crystal	space group	case	method	remark	result	experiment
Al3Ga3As2PSb3(10-10) surface	P31m	12.5 Å film	PBE+D3	doubtful: it includes the strain energy of another functional's geometry	γ_surf 0.60 J m⁻²	-
AuNi7	Fm-3m	Au-site Co, 1 in 4	DFT-r2SCAN	-	N(E) within ~0.4 eV of EF 1.129 states/eV per atom; maximum local spin moment 2.044 Bohr magnetons	-
alpha-MoB2(10-11) surface	-	4.1 Å film	DFT-PBEsol	-	γ_surf 1.75 J m⁻²	-
MoWO6	P4mm	W-site Nb, 1 in 4	DFT-PBE	doubtful: the cell's symmetry or starting geometry may have kept it from a lower structure	total spin moment per cell 0.107 Bohr magnetons; maximum local spin moment 0.006 Bohr magnetons	-
In4SiGe3O14	R-3m	-	r2SCAN0	-	theoretical bandgap energy 3.88 eV	-
AlN(10-10) surface	-	10.8 Å film	PET-OMat-S (machine-learned potential)	-	γ_surf 2.16 J m⁻²	-
SnFeCu2S4	Fmm2	Cu-site Pd, 1 in 8	r2SCAN+rVV10	doubtful: the moment doesn't fit the electron count, so bands are partly filled on this k-mesh	total spin moment per cell 0.671 Bohr magnetons; maximum local spin moment 3.210 Bohr magnetons	-
AlInCdO4	Imma	O-site N (next to 1 Al, 1 Cd and 2 In), 1 in 16	HSE03	-	theoretical occupied-unoccupied gap 0.000 eV; total spin moment per cell 1 Bohr magnetons; maximum local spin moment 0.511 Bohr magnetons	-
Be2B	-	slab cut parallel to the (111) plane, about 11 Å thick, with Mn for the outermost Be	DFT-PBE	-	vacuum work function 3.83 eV	-
CdHgZnSe3	P3m1	-	Stillinger-Weber (force field)	-	mean atomic volume 26.0 A^3/atom	-
rutile SnO2(110) surface	P42/mnm	13.5 Å film	RPBE	-	theoretical bandgap energy 0.92 eV	SnO2 (P42/mnm): band gap 3.5 eV (n-type electrode)
SnSi2Ge3	Imm2	-	DFT-PBEsol	-	theoretical lowest direct bandgap 0.477 eV	-
MoSiC2	P63mc	-	DFT-r2SCAN	doubtful: the average over energy may be far from the value at the Fermi level itself, and can even change the other way	N(E) within ~0.4 eV of EF 0.470 states/eV per atom	-
GaAl2P2As	P3m1	neutral Al vacancy (next to 4 P), 24-atom cell, from the pure elements	PBE+D3(BJ)	doubtful: it includes the strain energy of another functional's geometry	ΔEf 4.74 eV	-
Cu5W(10-10) surface	P6322	11.7 Å film	DFT-PBE	-	N(E) within ~0.2 eV of EF 0.843 states/eV per atom	-
P4Se5S	Cm	-	PBE+D3(BJ)	-	formation enthalpy -0.02 eV per atom	-
FeSb2	Pnnm	-	DFT-PBE	-	N(E) within ~0.2 eV of EF 0.793 states/eV per atom; near-EF spin polarization -66.04 %; maximum local spin moment 1.095 Bohr magnetons	-
TlSe(101) surface	I4/mcm	10.3 Å film	DFT-PBEsol	doubtful: it includes the strain energy of another functional's geometry	γ_surf 0.35 J m⁻²	-
ZrHfN2	P-6m2	-	PET-OMAD-S (machine-learned potential)	-	shear modulus (VRH average) 148.6 GPa; E_Hill 368.4 GPa; C11 443.6 GPa; C12 149.2 GPa; C13 118.2 GPa; C33 459.9 GPa	-
Zn2HgCd5Se8	P3m1	-	DFT-PBE	-	lattice parameter along the a axis 4.302 angstrom; lattice parameter c 28.33 angstrom	-
TiTa2C3(10-10) surface	P-3m1	10.9 Å film	DFT-PBE	-	vacuum work function 4.32 eV	-
Pt4PdLa	Cmmm	-	PET-OMat-S (machine-learned potential)	-	bulk modulus K 163 GPa	-
C	Fmmm	isolated sheet, 1 layer	DFT-PBE	-	vacuum work function 4.25 eV	C (graphene monolayer, P63/mmc): work function 4.4 eV (monolayer, UPS)
SnGeSi(100) surface	Imm2	8.2 Å film, hydrogen-capped	DFT-PBEsol	-	VBM depth below vacuum 4.46 eV	-